Simulation summary

compound & symmetry & theory & volume [Å³/atom] & measured \\
\hline
PtIn4Ga & P4/mmm & r²SCAN & 23.1 & - \\
TiIrGe & P-6m2 & PBEsol & 14.7 & - \\
Sr6Te2SeI6 & C2/m & HSE06+D3 & 41.8 & - \\
ZrTi3Ta2Ge4 & Amm2 & PET-OMat-S (machine-learned potential) & 16.9 & - \\
MgY2CrB & P4/mmm & PBEsol & 21.1 & - \\
Ti5Nb & P2/m & r²SCAN & 17.4 & - \\
potassium iodide (KI) & Fm-3m & r²SCAN & 44.6 & volume = 43.78 Å³/atom (diffraction) \\
Rh8Pd & I4/mmm & r²SCAN & 13.8 & - \\